Computed values

With HSEsol, we obtain for clausthalite (PbSe) a volume of 28 Å³/atom. Experiment gives it a volume of 28.67 Å³/atom (298 K, diffraction).